Simulation summary

RbNbAsO5Cl (P4/nmm), (100) surface, 13.4 Å film; r²SCAN; electron affinity: 4.2 eV
MnFe3PtNi3(110) slab (P4mm), 9.2 Å film; HSE; work function: 4.4 eV
Sr2ScPd7P3 (I-4m2), Y substituting for Sr, 1 in 4; r²SCAN; lattice constant a: 4.137 Å; lattice constant c: 26.79 Å; mean distance from the doped site to its 15 nearest neighbours: 3.167 Å; change in volume per atom: -1.313 %
Sn2Bi10Se9O12 (Cm), far pair; PBE0-1/3; computed widest gap near the Fermi level: 2.183 eV; computed gap between filled and empty levels: 2.183 eV
IrRh3(111) slab (Pm-3m), 10.9 Å film; optB88-vdW; density of states within about 0.2 eV of the Fermi level: 1.449 states/eV per atom
Ba5Sr2Au2(11-20) slab (P-3m1), 4.5 Å film; r²SCAN; computed band gap: 0.0 eV
BaMgBiF (P4/nmm), Cl_F, 1 in 8; PBEsol+D3(BJ); computed widest gap near the Fermi level: 0.963 eV; computed gap between filled and empty levels: 0.963 eV; vs measured: undoped BaMgBiF (LaOAgS-type (1111) tetragonal, P4/nmm): band gap 0.9 eV (powder, diffuse reflectance)
ordered HgSe0.5Te0.5(100) slab (Pmn21), 4.5 Å film; r²SCAN; electron affinity: 3.9 eV
PtNi3Si2 (P4mm), neutral V_Ni (13-fold site), 24-atom cell; WC; density of states within about 0.4 eV of the Fermi level: 0.273 states/eV per atom
Mn3FeC4 (Pmm2); r²SCAN; density: 5.587 g/cm³; mean distance to the nearest neighbour: 1.962 Å; lattice constant a: 3.412 Å; lattice constant b: 3.969 Å; lattice constant c: 5.898 Å; mean distance from C to its 2 nearest neighbours: 1.964 Å
SrFeO6I (P312); GGA-PBEsol (remark: not the ground state); largest spin moment on one atom: 3.889 μB
Sc2TiVO6 (R3), neutral Vac_V, 40-atom cell, from the pure elements; AM05 (remark: not the ground state; doubtful: it includes the strain energy of another functional's geometry); formation energy: 1.0 eV